DFT results

Compound & Space group & System & Functional & Remark & Result & measured \\
\hline
cubic tricopper nitride & - & +1.6% biaxial strain parallel to (110) & HSE & - & lowest zone-center optical phonon frequency (negative if imaginary) 101.5 1/cm & - \\
YBS$_3$ & No. 12 & +1.5% biaxial strain parallel to (001) & PET-OMAD-S (machine-learned potential) & - & lowest zone-center optical phonon frequency (negative if imaginary) 98.94 1/cm & - \\
Lu$_{10}$CuAu & No. 139 & +1.2% strain applied along the [001] axis & r²SCAN & - & lowest zone-center optical phonon frequency (negative if imaginary) 37.36 1/cm & - \\
KI$_2$ & No. 166 & - & r²SCAN+D3(BJ)-ATM & - & lowest zone-center optical phonon frequency (negative if imaginary) 21.82 1/cm; average high-frequency dielectric constant 4.260; long-wavelength index of refraction (isotropic average) 2.064 & - \\
Ca$_2$FeWO$_6$ & No. 225 & - & r²SCAN & - & lowest zone-center optical phonon frequency (negative if imaginary) -213.8 1/cm & - \\
MoPtNi$_2$ & No. 119 & - & SevenNet-0 (machine-learned potential) & doubtful: it relaxed to a cell whose proportions differ from the given one's by over 8% & lowest zone-center optical phonon frequency (negative if imaginary) 123.1 1/cm & - \\
HgMn$_3$SeTe$_3$ & No. 156 & - & GGA-PBEsol & not the ground state & lowest zone-center optical phonon frequency (negative if imaginary) 20.32 1/cm & - \\
Ra2MgSeO6 & Fm-3m & - & r²SCAN & - & lowest zone-center optical phonon frequency (negative if imaginary) 111.2 1/cm & - \\
W$_2$PtPd$_3$ & No. 25 & - & GGA-PBEsol & - & lowest zone-center optical phonon frequency (negative if imaginary) 79.71 1/cm & - \\
tungsten diarsenide & No. 12 & +2.4% biaxial strain parallel to (010) & PET-OMat-S (machine-learned potential) & - & lowest zone-center optical phonon frequency (negative if imaginary) 116.9 1/cm & - \\
ordered CdSe$_{0.375}$Te$_{0.625}$ & No. 156 & - & GGA-PBEsol & - & lowest zone-center optical phonon frequency (negative if imaginary) 14.85 1/cm; Tr(κ$_L$)/3 at 300 K 3.171 W m⁻¹ K⁻¹; κ$_{ph}$(300 K) perpendicular to the c axis 3.276 W m⁻¹ K⁻¹; κ$_{ph}$ ∥ c at 300 K 2.962 W m⁻¹ K⁻¹; isotopically pure lattice thermal conductivity κ$_{pure}$ at 300 K, averaged over x, y and z 3.209 W m⁻¹ K⁻¹ & - \\
InB$_3$Sb$_2$As$_2$ & No. 38 & - & HSE & - & lowest zone-center optical phonon frequency (negative if imaginary) -29.57 1/cm & - \\
YNaSe2 & P-3m1 & - & GGA-PBEsol & - & lowest zone-center optical phonon frequency (negative if imaginary) 97.28 1/cm; Tr(κ$_L$)/3 at 300 K 3.378 W m⁻¹ K⁻¹; κ$_{ph}$(300 K) perpendicular to the c axis 4.388 W m⁻¹ K⁻¹; κ$_{ph}$ ∥ c at 300 K 1.358 W m⁻¹ K⁻¹; isotopically pure lattice thermal conductivity κ$_{pure}$ at 300 K, averaged over x, y and z 3.426 W m⁻¹ K⁻¹ & - \\
Ti$_2$ZnN MAX phase & - & +2.4% strain applied along the [1-100] axis & AM05 & - & lowest zone-center optical phonon frequency (negative if imaginary) 81.23 1/cm & - \\
Ba$_2$SrAl$_2$O$_6$ & No. 12 & - & r²SCAN & - & lowest zone-center optical phonon frequency (negative if imaginary) 37.56 1/cm & - \\
ordered Si$_{0.25}$Ge$_{0.75}$O$_2$ & No. 81 & - & MACE-MPA-0 (machine-learned potential) & - & lowest zone-center optical phonon frequency (negative if imaginary) 39.55 1/cm & - \\
Pb$_2$ZnO$_2$Br$_2$ & No. 12 & - & BEEF-vdW & - & lowest zone-center optical phonon frequency (negative if imaginary) 49.81 1/cm & - \\
ordered HgS$_{0.2}$Se$_{0.8}$ & No. 119 & - & GGA-PBEsol & metallic, and in good metals electrons carry most of the heat; the lattice part leaves out scattering by electrons, so may be too high & lowest zone-center optical phonon frequency (negative if imaginary) 17.77 1/cm; Tr(κ$_L$)/3 at 300 K 0.885 W m⁻¹ K⁻¹; κ$_{ph}$(300 K) perpendicular to the c axis 0.920 W m⁻¹ K⁻¹; isotopically pure lattice thermal conductivity κ$_{pure}$ at 300 K, averaged over x, y and z 0.888 W m⁻¹ K⁻¹ & - \\
HfSnO4 & I41/amd & - & PET-MAD-S 1.6 (machine-learned potential) & - & lowest zone-center optical phonon frequency (negative if imaginary) 76.17 1/cm & - \\
TaW$_2$Ru & No. 6 & - & PET-OMAD-S (machine-learned potential) & - & lowest zone-center optical phonon frequency (negative if imaginary) 109.8 1/cm & - \\
ordered Mg$_{0.2}$Zn$_{0.8}$S$_{0.2}$Se$_{0.8}$ & No. 160 & under an applied pressure of 4.5 GPa & r²SCAN & - & lowest zone-center optical phonon frequency (negative if imaginary) 31.90 1/cm; average high-frequency dielectric constant 5.723; long-wavelength index of refraction (isotropic average) 2.392; Δn (n$_e$ − n$_o$) -0.025 & - \\
ordered In$_{0.5}$Al$_{0.5}$P$_{0.75}$As$_{0.25}$ & No. 160 & - & PET-OMat-S (machine-learned potential) & - & lowest zone-center optical phonon frequency (negative if imaginary) 39.82 1/cm & - \\
Be2SSe & P-4m2 & at 4 GPa & r²SCAN & - & lowest zone-center optical phonon frequency (negative if imaginary) 191.2 1/cm; Tr(κ$_L$)/3 at 300 K 95.59 W m⁻¹ K⁻¹; κ$_{ph}$(300 K) perpendicular to the c axis 103.9 W m⁻¹ K⁻¹; κ$_{ph}$ ∥ c at 300 K 78.94 W m⁻¹ K⁻¹; isotopically pure lattice thermal conductivity κ$_{pure}$ at 300 K, averaged over x, y and z 133.8 W m⁻¹ K⁻¹ & - \\
CdSiF$_6$ & No. 225 & - & SevenNet-0 (machine-learned potential) & - & lowest zone-center optical phonon frequency (negative if imaginary) -55.18 1/cm & - \\
MoFe$_2$Ni & No. 123 & under an applied pressure of 2.5 GPa & EAM (force field) & doubtful: it relaxed to a cell whose proportions differ from the given one's by over 8% & lowest zone-center optical phonon frequency (negative if imaginary) 123.0 1/cm & - \\
Tl$_3$RbS$_2$ & No. 115 & under an applied pressure of 0.5 GPa & GGA-PBEsol & - & lowest zone-center optical phonon frequency (negative if imaginary) -77.58 1/cm & - \\
TiRuFeGe & No. 216 & +1.5% strain applied along the [001] axis & PET-OMat-S (machine-learned potential) & - & lowest zone-center optical phonon frequency (negative if imaginary) 208.4 1/cm & - \\
Rh$_4$Ni & No. 71 & - & GGA-PBEsol & - & lowest zone-center optical phonon frequency (negative if imaginary) 122.0 1/cm & - \\
BaMoSbO6 & P312 & - & r²SCAN & - & lowest zone-center optical phonon frequency (negative if imaginary) 84.47 1/cm & - \\
HfPt$_2$Au & No. 139 & -0.5% biaxial strain parallel to (001) & PET-MAD-S 1.6 (machine-learned potential) & - & lowest zone-center optical phonon frequency (negative if imaginary) 107.3 1/cm & - \\
K$_2$InBiCl$_6$ & No. 146 & [11-20], [0001] shear strain component = +2.25% & GGA-PBEsol & - & lowest zone-center optical phonon frequency (negative if imaginary) 50.78 1/cm; average high-frequency dielectric constant 3.825; long-wavelength index of refraction (isotropic average) 1.956 & - \\
rhombohedral LaAlO3 & R-3c & - & DFT-LDA & - & lowest zone-center optical phonon frequency (negative if imaginary) 23.77 1/cm; average high-frequency dielectric constant 4.742; long-wavelength index of refraction (isotropic average) 2.178; Δn (n$_e$ − n$_o$) -0.015 & electronic permittivity = 4.51 (perovskite, single crystal, FTIR reflectivity with factorized TO-LO fit), refractive index = 2 (at 1240 nm, spectroscopic ellipsometry) \\